DFT results

| crystal | space group | functional | cell volume per atom [Å^3/atom] | expt. |
|---|---|---|---|---|
| VMoN | Imma | WC | 11 | - |
| Li₂ThGeSe₄ | P2/m | HSE06 | 23 | - |
| NaIrS₂ | R-3m | LC-ωPBE | 17 | - |
| hexagonal tungsten disilicide | - | PET-MAD-S 1.6+D3(BJ) (machine-learned potential) | 13 | WSi2 (I4/mmm): volume 13.48 Å³/atom (diffraction) |